ordered Hf₀.₇₅Ti₀.₂₅O₂ [I-42m], in the unit cell of Hf₃ZrO₈ by revPBE → theoretical minimum direct band gap 3.382 eV
ordered P₂S₁.₅Se₁.₅ [Cm], biaxially strained by -1.2% in the (001) plane by PBE+D3(BJ) → volume 19.5 A^3/atom
ScInO₃ [R32], biaxially strained by +1% in the (0001) plane by HSE → theoretical minimum direct band gap 4.664 eV
hexagonal WO3 [P6/mmm] by GGA-PBE → theoretical minimum direct band gap 1.363 eV; vs measured: WO3 (P21/c): smallest direct gap = 3.5 eV (direct optical gap, photoelectrochemical)
ZrMoS₄ [P-6m2], uniaxial [11-20] strain of +1.5% by LDA (remark: doubtful) → N(E) within ~0.2 eV of EF 0.187 states/eV per atom
hexagonal TiB₂ by r²SCAN → bulk modulus K 260 GPa; vs measured: bulk modulus = 260 GPa (powder, high-pressure X-ray diffraction)
Dy₄La₃Fe₁₆ [I-42m] by GGA-PBE → volume 17.0 A^3/atom
SnSi₃C₂Ge₂ [Pm], external pressure of 15 GPa by PET-OMAD-S (machine-learned potential) → volume 13.9 A^3/atom